Simulation summary

| crystal | symmetry | system | method | mean atomic volume [Å³/atom] | measured |
|---|---|---|---|---|---|
| InLaGeN2O2 | P3m1 | - | WC | 16.1 | - |
| C5H5NO3 | Pnma | - | SevenNet-0+D3(BJ) (machine-learned potential) | 9.6 | volume 10.29 Å³/atom (293 K, diffraction) |
| ZnEu2H6 | P-3m1 | - | MACE-MPA-0 (machine-learned potential) | 10.6 | - |
| SnPb4STe2Se2 | C2/m | - | SevenNet-0 (machine-learned potential) | 31.2 | - |
| AlAgRu3W3 | Pmm2 | - | PBEsol | 14.8 | - |
| HgPb3Te4 | P4/mmm | at 8 GPa | SCAN | 28.5 | - |
| V3GeN2 | P63/mmc | - | MACE-MPA-0 (machine-learned potential) | 10.3 | - |
| AuSn5Sb4 | I4/mmm | - | r2SCAN | 27.7 | - |